We ran r2SCAN on FeTi in Pm-3m, No. 221 and found that its crystal density is 6.79 g/cm^3, its cohesive energy is 4.90 eV/atom and its D(EF) is 0.187 per eV per atom. When it is measured, the density is 6.5 g/cm³ (298 K, as-cast). We ran r2SCAN on BFeGa in P2/c, No. 13 (remark: the magnetic order is undecided) and found that its magnetic moment per atom is 0.63 μ_B/atom. When the (10-11) surface of BaGe2 in P-3m1 is calculated with r2SCAN, the surface formation energy is 0.57 J/m^2. When Ti2Si5 in Cmcm is calculated with r2SCAN, the enthalpy of formation is -0.24 eV/atom. We ran r2SCAN+rVV10 on TaSe in C2/m and found that its enthalpy of formation is -0.65 eV/atom. When CuSe in Pmmn, No. 59 (no spin) is calculated with r2SCAN+rVV10, the enthalpy of formation is -0.12 eV/atom. Experiment gives CuSe (P63/mmc) a formation enthalpy of -41 kJ/mol, or -0.21 eV/atom (298 K, thermochemical tables). We ran r2SCAN on ScZrMnB6 in Pbam and found that its magnetic moment per atom is 0.00 μ_B/atom. When YScF6 in P21/m is calculated with r2SCAN, the enthalpy of formation is -4.34 eV/atom. When Pd2S in P-43m, No. 215 is calculated with r2SCAN+rVV10, the enthalpy of formation is -0.28 eV/atom. We ran PBEsol on C3Hf2Mn4Zn3 in Cmcm, No. 63 and found that its bulk modulus K is 191 GPa. When CsFe2P4 in I4/mmm, No. 139 is calculated with PBEsol, the enthalpy of formation is -0.33 eV/atom. When FMgPSr in R-3m, No. 166 is calculated with r2SCAN, the calculated Eg^dir is 2.52 eV. We ran r2SCAN+rVV10 on As3Cr2La in P6_3/mmc, No. 194 and found that its calculated VBM–CBM gap is 0.00 eV. We ran r2SCAN on MgN2Ti in R-3m, No. 166 and found that its enthalpy of formation is -1.56 eV/atom. We ran r2SCAN+U on Mn5O12TaW2 in P1, No. 1 and found that its enthalpy of formation is -2.21 eV/atom. We ran PBEsol+DMFT at 600 K on cubic O3SrV (double counting: following, bands: pbesol, kelvin: 600) and found that its DMFT magnetic-ion character of the band-edge states (lesser of the two edge values, 0 if there is no gap or a broad band defines it) is 0.00 % and its Z_DMFT is 0.61. We ran r2SCAN on CuO6Sc3 in Ia-3, No. 206 and found that its volume per atom is 11.4 Å^3/atom. When LuScVFe3 in P213 is calculated with r2SCAN, the G is 62 GPa and the Young modulus is 154 GPa. We ran r2SCAN on Zn4SiN4 in P21/m and found that its crystal density is 5.54 g/cm^3, its E_hull (compound itself excluded from the hull) is 26 meV/atom and its cohesive energy is 3.72 eV/atom. When O5SrTeTi in P2_1/c, No. 14 is calculated with r2SCAN, the calculated Eg^dir is 3.24 eV. When Zn3MoO5 in P3 is calculated with r2SCAN, the magnetic moment per atom is 0.00 μ_B/atom. We ran r2SCAN+U on CoF5Mo in I-4, No. 82 and found that its bulk modulus K is 33 GPa. When bixbyite In2O3 is calculated with HSE06, the calculated VBM–CBM gap is 2.63 eV. Experiment gives it a band gap of 2.61 eV (indirect). When Tl2Bi2Te in R-3m is calculated with r2SCAN, the G is 12 GPa and the Young modulus is 30 GPa. When Cr2ScZn in P4/mmm, No. 123 is calculated with r2SCAN, the magnetic moment per atom is 0.00 μ_B/atom. When CsCuHfS3 in Cmcm, No. 63 is calculated with r2SCAN, the calculated VBM–CBM gap is 1.00 eV. In experiments on CsCuHfS3 (Cmcm), the band gap is 1.7 eV (powder, diffuse reflectance). When BCu2H2LiO10P2 in C2/c, No. 15 is calculated with r2SCAN, the crystal density is 3.52 g/cm^3, the E_hull (compound itself excluded from the hull) is 8 meV/atom and the cohesive energy is 4.96 eV/atom. Experiment gives BCu2H2LiO10P2 (monoclinic) a density of 3.528 g/cm³ (single crystal, X-ray density). We ran r2SCAN+U on CuFeMgO3 in P2_1/c, No. 14 and found that its enthalpy of formation is -1.85 eV/atom. We ran r2SCAN+U on CaMn6SiO12 in I41/acd and found that its E(trial's own order) − E(lowest order found, collinear or not) is 0.0 meV per magnetic atom, its noncollinear stabilization energy with the crystal structure held fixed is 0.0 meV per magnetic atom, its energy gain of noncollinear order over the lowest collinear state is 0.0 meV per magnetic atom, its energy gain of noncoplanar order over the lowest coplanar or collinear state is 0.0 meV per magnetic atom, its stabilization energy of the lowest collinear or noncollinear state relative to the ferromagnet is 0.0 meV per magnetic atom and its net magnetization after relaxing the spin orientations is 1.31 T. When B2Ru3Ti in Pm, No. 6 is calculated with r2SCAN, the magnetic moment per atom is 0.06 μ_B/atom. When BGaMn in P2/c, No. 13 is calculated with r2SCAN (remark: the magnetic order is undecided), the magnetic moment per atom is 0.24 μ_B/atom. We ran r2SCAN on Sc4Mn2CH in Fd-3m, No. 227 and found that its bulk modulus K is 83 GPa.